First-principles data

r²SCAN+U+rVV10 run on NiV2O6 (C2/c) finished: atomic volume = 11.8 A^3/atom; vs measured: NiV2O6 (P-1): volume 10.88 Å³/atom (diffraction)
r²SCAN+D4 run on BiHgO2Cl (C2/c) finished: density = 8.09 g cm⁻³, formation energy ΔEcp relative to the most competing phases = 40 meV per atom
r²SCAN+U run on Ba24Co7O36(NO4) (P-4m2) finished: density = 5.90 g cm⁻³, formation energy ΔEcp relative to the most competing phases = 4 meV per atom
r2SCAN meta-GGA run on Sr2Nb5O9 (P4/mmm) finished: magnetic moment per atom = 0.00 μ_B/atom
r2SCAN meta-GGA run on Ge2Nb3Te5(111) surface (Pm-3m) finished: work function = 4.94 eV
r2SCAN meta-GGA run on Zr2Ta2C3 (R-3m) finished: magnetic moment per atom = 0.00 μ_B/atom
HSE06 hybrid DFT run on Cu2Nb2Se3S (P21/c) finished: computed Eg (direct) = 0.62 eV, computed band gap with SOC = 0.29 eV
r²SCAN+rVV10 run on PtGeTe (P213) finished: atomic volume = 20.6 A^3/atom
r²SCAN+rVV10 run on Ag2CdSiTeSe3(110) surface (Cm) finished: surface energy γ = 0.46 J/m2
r²SCAN+U+rVV10 run on MgMo3F20 (P-1) finished: ΔEf = -2.67 eV/atom
r2SCAN meta-GGA run on LaAl3C3 (P63/mmc), (20-21) surface finished: surface energy γ = 1.45 J/m2
r²SCAN+rVV10 run on Mg9Zn2As4Te5(0001) surface (R-3m) finished: surface energy γ = 0.75 J/m2
r²SCAN+rVV10 run on BaLaYSnOS (Cmcm) finished: bulk modulus = 66 GPa
r2SCAN meta-GGA run on Bi2Ni9S8 (P4/mmm), (201) surface (remark: on (201), next to Ni) finished: kinetic barrier to dissociative adsorption of H2 gas with the r2SCAN meta-GGA = 0.27 eV, dissociation barrier of adsorbed H2 (r2SCAN) = 0.34 eV, r²SCAN transition state energy for dissociative chemisorption of H2 = 0.27 eV, r²SCAN co-adsorption energy of adjacent H2 fragments = 0.07 eV
the study of adsorption in HSE06+D4 (starting from r²SCAN's structures) run on CaPdAlSi2(112) surface (I-4m2) finished: energy change on oxygen adsorption using the HSE06 hybrid functional with Grimme's D4 dispersion = -1.48 eV
r2SCAN meta-GGA run on SrZn5(20-21) surface (P6/mmm) finished: work function = 3.37 eV
r²SCAN+U run on YCo2Al3Si2O12 (I41/acd), neutral O vacancy finished: change in total cell magnetization due to one vacancy = 0.00 Bohr magnetons
r²SCAN+rVV10 run on SnH6C2P2O6 (P63) finished: atomic volume = 12.3 A^3/atom
r2SCAN meta-GGA run on LiCu2SbO4 (C2/c) finished: atomic volume = 11.8 A^3/atom
r2SCAN meta-GGA run on Ni2PtIn2Ga4(0001) surface (P-3m1), nonmagnetic calculation finished: surface energy γ = 0.65 J/m2
HSE06 hybrid DFT run on Sn7Nb12O44 (P-1) finished: computed VBM–CBM gap = 4.23 eV
r2SCAN meta-GGA run on Ruddlesden–Popper K2La2Ti3O10 finished: ΔEf = -3.32 eV/atom
HSE06 hybrid DFT run on Bi7Ni4AsO24 (P2/c) finished: highest magnetic moment on any atom = 1.71 Bohr magnetons, volume magnetization μ0M = 0.00 T, energy gain of the FM state over the most stable alternative spin configuration = -8 meV per magnetic atom
r²SCAN+rVV10 run on TiFeSi (P-62m) finished: density = 5.58 g cm⁻³, formation energy ΔEcp relative to the most competing phases = -24 meV per atom, cohesive energy Ec = 5.55 eV/atom, D(EF) = 0.44 per eV per atom; vs measured: TiFeSi (ordered Fe2P-type superstructure, orthorhombic, Ima2): density 5.57 g/cm³ (directly measured density)